Calculated properties

K2MoTeF12 [#1] was studied in r2SCAN+rVV10, where its volume equals 14.6 A^3/atom.

SiSe2 [#164] was studied in optB86b-vdW, where its volume equals 21.7 A^3/atom. Experiment gives SiSe2 (Ibam) a volume of 28.28 Å³/atom (diffraction).

Within r2SCAN, TaW3Mo16N10 [#44] is found to have a volume of 12.1 A^3/atom.

Within r2SCAN+rVV10, ScSbSi2S6 [#146] is found to have a volume of 22.3 A^3/atom.

Within r2SCAN, GdBiV5O14(PO4) [#1] is found to have a volume of 14.6 A^3/atom.

Na2Rh4SiAs3 [#115] (no spin) was studied in r2SCAN, where its volume equals 17.1 A^3/atom.

AsS2 [#20] was studied in r2SCAN+rVV10, where its volume equals 26.6 A^3/atom.

Within r2SCAN, Er2UPt9 [#123] is found to have a volume of 17.1 A^3/atom.

Within r2SCAN+rVV10, Na2Ba2O3 [R-3m] is found to have a volume of 17.9 A^3/atom.

Within r2SCAN, WSi2P4 [#11] is found to have a volume of 19.2 A^3/atom.

Within r2SCAN+rVV10, Ca4Ag4Bi4Ge4(OH)3Se14Cl [#2] is found to have a volume of 21.6 A^3/atom.

SrMgTe2 [#166] was studied in r2SCAN, where its volume equals 31.7 A^3/atom.

Mn3MoN4 [#215] was studied in r2SCAN, where its volume equals 12.2 A^3/atom.

Within r2SCAN, ZrVO [#129] is found to have a volume of 12.7 A^3/atom.

Within r2SCAN, Cs2TiGeO5 [#146] is found to have a volume of 22.8 A^3/atom.

Within optB86b-vdW, Nb3Se2 [#139] is found to have a volume of 19.5 A^3/atom.